DFT results

Within HSE06, Sc4IrCu3 (I4/mmm) (ordered, space group I4/mmm, 50% unlike pairs) is found to have a calculated VBM–CBM gap of 0.00 eV. Zn2SiO4-V (Imma) (-1.5% biaxial strain in the (001) plane) was studied in HSE06, where its calculated VBM–CBM gap equals 4.20 eV. When unstrained Zn2SiO4 (willemite, R-3) is measured, the band gap is 5.4 eV. Within HLE17, Zn2SeS (Pmc2_1) is found to have a calculated VBM–CBM gap of 2.63 eV. C8H4Cl2O2 (C2/c) was studied in OFR2, where its calculated VBM–CBM gap equals 3.47 eV. Within MS1, BeCuGaS3 (Cc) (lattice fixed to that of BeCuGaSe3) is found to have a calculated VBM–CBM gap of 1.08 eV. zinc-blende InP (F-43m) (+2.25% shear strain between [001] and [110]) was studied in HSE06, where its calculated VBM–CBM gap equals 1.32 eV. When unstrained InP (zincblende, F-43m) is measured, the band gap is 1.34 eV (300 K, direct). Within PBEsol+D3(BJ), GaAl2P3 (P3m1) is found to have a calculated VBM–CBM gap of 1.39 eV. Within HSE06, Bi6O8Se (R-3) is found to have a calculated VBM–CBM gap of 2.80 eV. BaPbSnO4 (Cmc2_1) was studied in r2SCAN0, where its calculated VBM–CBM gap equals 5.12 eV. platinum (Fm-3m) (-1.2% [001] uniaxial strain) was studied in HSE06, where its calculated VBM–CBM gap equals 0.00 eV. When unstrained Pt (Fm-3m) is measured, the band gap is 0 eV (a metal, no gap). Within PBEsol, RuZr5N5 (C2/m) (+1.5% [100] uniaxial strain) is found to have a calculated VBM–CBM gap of 0.00 eV. Y3Sc3C2 (C2) was studied in r2SCAN, where its calculated VBM–CBM gap equals 0.00 eV. IrCo5Ag2 (Amm2) (+1% [001] uniaxial strain) was studied in HISS, where its calculated VBM–CBM gap equals 0.00 eV. Within r2SCAN+D3(BJ), Hf2ZrSe4Te2 (Cm) (lattice fixed to that of Hf2TiSe4Te2) is found to have a calculated VBM–CBM gap of 0.00 eV. Within HSE12s, Nb2VW (P4/mmm) is found to have a calculated VBM–CBM gap of 0.00 eV. Within HSE06, Ir3NiSi2 (Fmmm) is found to have a calculated VBM–CBM gap of 0.00 eV. NbAu6Ag (C2/m) (-2.4% uniaxial strain along [001]) was studied in PBEsol, where its calculated VBM–CBM gap equals 0.00 eV. lead molybdenum oxide (I4_1/amd) (lattice fixed to that of BaMoO4) was studied in r2SCAN, where its calculated VBM–CBM gap equals 3.75 eV. Within HSE06, Os2Sb2TeS (P-1) is found to have a calculated VBM–CBM gap of 1.27 eV. Within PBEsol, HfAg (P4/nmm) (shear strain of +0.75% between the [100] and [001] directions) is found to have a calculated VBM–CBM gap of 0.00 eV. Within HSE06, Fe5CoRh2 (P4_2/mmc) is found to have a calculated VBM–CBM gap of 0.00 eV. Within HSE06, Cd4HgZnTe6 (P3m1) (remark: doubtful: differences from other cells or methods may come from unequal k-meshes, smearings or other settings) is found to have a calculated VBM–CBM gap of 1.22 eV. Ti3Co5 (Cmmm) (+1% axial strain along [001] at fixed cross-section) was studied in r2SCAN, where its calculated VBM–CBM gap equals 0.00 eV. Sn2PtS3Se3 (P3m1) ((0001) biaxial strain, ε = +1.6%) was studied in HSE06+D3, where its calculated VBM–CBM gap equals 0.88 eV. Within DD-RSH-CAM, InAl3PAs3 (Pmm2) (-0.8% uniaxial strain along [001]) is found to have a calculated VBM–CBM gap of 1.99 eV. Within LC-ωPBE, KCu2PO4 (I-42m) is found to have a calculated VBM–CBM gap of 8.04 eV. Ti2Nb3Cu5 (P4/mmm) was studied in vdW-DF3-opt1, where its calculated VBM–CBM gap equals 0.00 eV. SrLaCu2Ga12 (I4/mmm) was studied in r2SCAN, where its calculated VBM–CBM gap equals 0.00 eV. Within HSE06, Sr2Bi2S7 (Imma) is found to have a calculated VBM–CBM gap of 0.00 eV. Within PBEsol+D3, LaAlP2O6 (R-3m) (at 15 GPa) is found to have a calculated VBM–CBM gap of 3.03 eV. Within HSE06, BaPbTa2O6 (P4/mmm) (+2% biaxial strain in the (001) plane) is found to have a calculated VBM–CBM gap of 0.00 eV. Within QSGW, cadmium metasilicate (R-3) is found to have a calculated VBM–CBM gap of 5.46 eV. When CdSiO3 (P21/c) is measured, the band gap is 5.1 eV (powder, 10 K, synchrotron UV-VUV luminescence excitation edge).